Calculated properties

compound  symmetry  system  experimental value  theory  result
Pb4GeS2Se3  R-3m  -  -  PBE0  computed band gap 1.24 eV
Cs2GeF6 (caesium hexafluorogermanate)  Fm-3m  -  -  DFT (PBEsol)  computed band gap 6.33 eV
Co6TaV  Pmm2  -  -  DFT (PBEsol)  net magnetic moment 0.36 μB per atom
NiSi2TiV2  R-3m  -  -  PET-OMat-S (machine-learned potential)  bulk modulus 125 GPa
SnO  I4/m  +1.2% biaxial strain in the (100) plane  unstrained SnO (cubic or tetragonal): density = 6.446 g/cm³  r2SCAN+rVV10  lattice constant c 3.298 Å; density 5.212 g/cm³; mean distance to the nearest neighbour 2.102 Å; shortest distance from O to its first shell of neighbours 2.101 Å; longest distance from O to its first shell of neighbours 2.135 Å; strain normal to the (100) plane -1.417 %
CoIr2Si3Ti3  P3m1  cell parameters taken from Ti3CoNi2Si3  -  r2SCAN meta-GGA  mean distance to the nearest neighbour 2.387 Å; mean distance from the Ir site to its first shell of neighbours 2.417 Å
ordered CdSe0.25Te0.75  P3m1  -  -  r2SCAN meta-GGA  elastic constant C33 71.71 GPa; elastic constant C44 11.81 GPa; Poisson's ratio (Hill average) 0.352; longitudinal speed of sound in a polycrystal 3.292 km/s; transverse speed of sound in a polycrystal 1.574 km/s; elastic Debye temperature 163.1 K
Co2MnOs4Pd  I4/mmm  -  -  PBEsol+DMFT  largest lasting moment of a d shell in the paramagnet 2.487 μB; largest instantaneous moment of a d shell 2.925 μB
VP4 (vanadium tetraphosphide)  C2/c  -  -  r2SCAN meta-GGA  shortest distance from V to its first shell of neighbours 2.340 Å; longest distance from V to its first shell of neighbours 2.422 Å
Al2B3Ga2N7  R3m  -  -  r2SCAN meta-GGA  volume 8.8 Å³ per atom
tetragonal BFO  -  +2.4% [110] uniaxial strain, lateral dimensions fixed  -  rev-vdW-DF2  computed band gap 0.55 eV
Cl2CrFIn  P4/mmm  all spins aligned parallel  -  DFT-LDA  largest spin moment on one atom 2.944 μB
Y5NiSe4  I4/m  +1.6% biaxial strain in the (001) plane  -  DFT (PBEsol)  volume 23.4 Å³ per atom
ordered In0.5Ga0.5P  P3m1  (0001) in-plane biaxial strain of -1.5%  In0.5Ga0.5P (alloy, F-43m): electron mass = 0.092 m_e (film, optically detected cyclotron resonance)  HSE06 hybrid DFT  mean electron effective mass 0.19 electron masses
AgAs2Rb5  R-3m  -  -  PBEsol+D3(BJ)  volume 32.6 Å³ per atom
PuGa  Pm-3m  -  -  DFT (PBEsol)  bulk modulus 71 GPa